Crystal, Symmetry, System, experiment, Method, Remark, Result
In4AsSe3, I4/mmm, -, -, r2SCAN+rVV10, -, elongation of the equilibrium crystal habit 1; particle flatness (Wulff model) 1; dominant facet family's share of the equilibrium crystal shape (ECS) area 75 %; average surface energy γ_avg of the Wulff particle 0.42 J/m2; energy of formation for a particle 5 nanometres in size -0.418 eV atom⁻¹; equilibrium crystal shape (ECS) sphericity Ψ 0.91
Ca4Al6O13, I-43m, -, "density = 2.5 g/cm³ (sodalite type, single crystal, directly measured density)", r2SCAN, -, ρ 2.59 g/cm3; ΔE vs. competing phases 38 meV atom⁻¹; cohesive energy 6.19 eV atom⁻¹
ZrW2O8, P-3m1, "scheme: MBD-FI, parts: layers", -, HSE06+TS, -, interlayer binding energy at the HSE06+TS level 41.2 meV Å⁻²
CuAl₈ intermetallic, #139, -, -, r2SCAN, -, heat of formation 0.0 eV atom⁻¹
Sr₂GaSbO₆, #87, -, -, r2SCAN, -, ion-clamped dielectric constant 3.99; min ω_opt(Γ) 23 cm-1; top of the phonon spectrum at Γ with the LO–TO correction applied 784 cm-1
LaNi₄Pt intermetallic, #216, (110) face, -, r2SCAN, "on (110), O next to La and Ni, H to Ni and Pt", "energy of dissociatively adsorbed H₂O with adjacent fragments, using the r²SCAN functional -1.86 eV"
BaSr2PbF8, R-3m, -, -, HSE06, -, computed min. direct gap 6.46 eV; computed band gap including spin-orbit coupling 5.86 eV
C15 HfMo₂, -, -, -, r2SCAN, +3.24 eV on another face, E_ads(C) − E_ads(O) (r2SCAN) 3.69 eV
Zr₅MoN₆ (zirconium molybdenum nitride), #12, (101̄) face, -, r2SCAN, -, γ_surf 1.4 J/m2
Ba₂P₂S₆ (barium hexathiodiphosphate(IV)), #14, -, -, r2SCAN, -, bulk modulus B0 26 GPa
perovskite-type CeRh₃B, -, -, volume = 14.56 Å³/atom (diffraction), r2SCAN, -, mean atomic volume 15 A^3/atom
ZnSc2O4, Fd-3m, -, -, HSE06, -, computed bandgap 4.9 eV